Pd-site Fe (FePd) in Pd$_2$Ta (Immm, No. 71) (sublattice concentration 1/18) was studied in DFT (r2SCAN), where its density of states within about 0.4 eV of the Fermi level equals 0.600 states/eV per atom, its spin polarisation near the Fermi level equals -8.73 %, its net spin moment of the cell equals 2.583 μB and its largest spin moment on one atom equals 2.892 μB.
A (10-10) slab of Au$_5$Cu (P-62m, No. 189) (slab thickness = 17.0 Å) was studied in r2SCAN+SOC, where its surface energy equals 1.11 J/m².
A neutral Ni-on-In antisite defect (NiIn) in InLiNiZr (F-43m, No. 216) (periodic cell with 32 atoms) was studied in r2SCAN+rVV10, where its net spin moment of the cell equals 2.944 μB and its largest spin moment on one atom equals 1.136 μB.
Bi$_2$Sb$_4$SeTe$_8$ (C2/m, No. 12) was studied in r2SCAN+D3(BJ), where its lattice constant a equals 20.82 Å, its lattice constant b equals 4.284 Å, its lattice constant c equals 14.30 Å, its density equals 6.747 g/cm³, its mean distance to the nearest neighbour equals 3.011 Å and its β of the conventional cell equals 129.3 °.
Within GFN1-xTB (tight binding), a neutral vacancy on the Se sublattice (VSe) (next to 1 Pd and 2 Pt) in a sheet of PdPt$_3$Se$_8$ (periodic cell with 48 atoms) is found to have a computed widest gap near the Fermi level of 0.427 eV and a computed gap between filled and empty levels of 0.427 eV.
As-site Se (SeAs) in As$_2$K$_2$Si (Ibam, No. 72) (sublattice concentration 1/12) was studied in PET-OMat-S (machine-learned potential), where its substitution energy equals -0.53 eV.
Within r2SCAN+D3(BJ), a 2D slab of HfPt$_2$S$_2$Se$_4$ (C2/m, No. 12) (layer count 1) is found to have an ionization energy of 5.81 eV.
Within DFT (r2SCAN), Br$_3$ClCs$_2$I$_2$Sn (Fmm2, No. 42) is found to have a volume of 39.4 Å³ per atom.
Within DFT-PBEsol, C$_2$SbSiTi$_4$ (P-6m2, No. 187) is found to have a formation energy of -0.82 eV per atom.
Within DFT (r2SCAN), a neutral Te-on-Ga antisite in In2GaTe3 (P-3m1) (24-atom cell) is found to have a mean outward shift of the defect site's first shell of neighbours of 0.100 Å and a largest shift of a host atom of 0.102 Å.
Within DFT-PBEsol, a (10-10) slab of Ca$_3$STe$_2$ (P6$_3$/mmc, No. 194) (slab thickness = 11.0 Å) (remark: doubtful: the cells may differ in a second way, such as a distortion that only some of them made, so their differences needn't come from the stated change) is found to have an electron affinity of 3.70 eV.
A neutral H vacancy (site 2 of 4) in AlH3 (Cmcm) (72-atom cell) was studied in TPSSh, where its computed widest gap near the Fermi level equals 1.701 eV, its computed gap between filled and empty levels equals 1.619 eV, its net spin moment of the cell equals 1 μB and its largest spin moment on one atom equals 0.088 μB. In the lab, undoped AlH3 (R-3c) shows an optical gap of 3.72 eV (powder, UV-vis diffuse reflectance absorption edge).
Co$_{10}$Ta$_5$V (Immm, No. 71) was studied in DFT (r2SCAN) (remark: doubtful: it relaxed to a cell whose proportions differ from the given one's by over 8%), where its formation energy equals -0.12 eV per atom.
Fe5Co3Pd2 (P4/mmm) was studied in DFT-PBEsol, where its lattice constant a equals 2.733 Å, its lattice constant c equals 15.97 Å, its density equals 9.310 g/cm³, its mean distance to the nearest neighbour equals 2.484 Å and its shortest distance between two atoms equals 2.398 Å.
Within r2SCAN+SOC, the (11-20) surface of LaPt2PdSi2 (P-3m1) (10.5 Å film) is found to have a work function of 4.21 eV.
Within DFT-PBEsol, copper(II) stannate (R-3, No. 148) is found to have a formation energy of -1.16 eV per atom.
A (001) slab of Cr$_4$S$_8$Sn (F-43m, No. 216) (slab thickness = 15.0 Å) was studied in hybrid DFT (HSE06), where its magnetic moment equals 0.92 μB per atom.
Within DFT-PBEsol, a neutral vacancy on the C sublattice (VC) (next to 1 Nb, 4 Ta and 1 Ti) in C$_4$NbTa$_2$Ti (P4/mmm, No. 123) (periodic cell with 32 atoms) is found to have a density of states within about 0.4 eV of the Fermi level of 0.336 states/eV per atom.
Ni8Pd2Al5Ga (I4/mmm) was studied in DFT (r2SCAN), where its volume equals 12.0 Å³ per atom.
Within r2SCAN+rVV10, a (11-20) slab of NiP$_2$Si (P3m1, No. 156) (slab thickness = 5.2 Å) is found to have a density of states within about 0.2 eV of the Fermi level of 0.310 states/eV per atom.
Within hybrid DFT (HSE06), the (101) surface of Au2ZnAt4 (I-42m) (17.1 Å film) is found to have a computed smallest direct gap of 1.577 eV.
A slab model of the (111) surface of NNi$_6$Pd$_2$ (thickness: approx. 8 Å, indexing: ordered cell, substitution: V for outermost Ni) was studied in PBEsol+DMFT, where its largest lasting moment of a d shell in the paramagnet equals 0.765 μB, its largest instantaneous moment of a d shell equals 2.092 μB and its mass enhancement of the quasiparticles equals 1.716.
Within DFT (r2SCAN), Bi$_3$O$_2$Sr$_7$ (I4/mmm, No. 139) is found to have a lattice constant a of 5.060 Å.
alpha-copper(II) orthovanadate was studied in hybrid DFT (HSE06), where its computed widest gap near the Fermi level equals 2.800 eV, its computed gap between filled and empty levels equals 2.800 eV and its largest spin moment on one atom equals 0.747 μB. In experiments on it, the band gap is 2.18 eV (powder, diffuse reflectance).
Within PET-OMat-S (machine-learned potential), In2PSb (Cm) is found to have an elastic Debye temperature of 228.9 K.
Within DFT (LDA), Bi$_4$Ni (P4/nbm, No. 125) is found to have a density of states within about 0.2 eV of the Fermi level of 0.489 states/eV per atom.
A slab model of the (11-20) surface of C$_2$Y$_3$ (about 7 Å thick, with lutetium in place of the outermost yttrium) was studied in SG4, where its work function equals 2.61 eV.
Within DFT-PBEsol, Sn substituting for V in CV2 (P-3m1) (1 in 18) is found to have a density of states within about 0.4 eV of the Fermi level of 0.597 states/eV per atom.
Within r2SCANh, a neutral vacancy on the Ca sublattice (VCa) in AsCaMg$_2$P (P3m1, No. 156) (periodic cell with 45 atoms) is found to have a computed widest gap near the Fermi level of 1.873 eV, a net spin moment of the cell of 2 μB and a largest spin moment on one atom of 0.101 μB.
Within DFT-PBEsol, Co substituting for Cr in NaCrSe2 (P-3m1) (1 in 9) is found to have a substitution energy of 0.93 eV.
Within DFT-PBEsol, Y-site Er (ErY) (site 2 of 4) in Ba$_3$O$_9$Y$_4$ (R3, No. 146) (sublattice concentration 1/8) is found to have a lattice constant a of 6.043 Å, a lattice constant c of 25.28 Å, a mean distance from the doped site to its 6 nearest neighbours of 2.276 Å and a change in volume per atom of -0.181 %.
Al8P5As3 (Cm) was studied in hybrid DFT (HSE06), where its computed widest gap near the Fermi level equals 2.436 eV and its computed gap between filled and empty levels equals 2.436 eV.